First-principles data

* tetragonal calcium indium zinc silicide CaInZnSi2 [I-4m2]: HISS K0 64 GPa
* Fe6NO [R-3]: DFT-PBEsol K0 180 GPa
* alpha-B2Mo: SevenNet-0 (machine-learned potential) K0 313 GPa [observed: bulk modulus 317 GPa (powder, synchrotron XRD in a diamond anvil cell to 32.1 GPa)]
* monoclinic calcium manganese selenide Ca5MnSe6 [C2/m]: MACE-MPA-0 (machine-learned potential) K0 51 GPa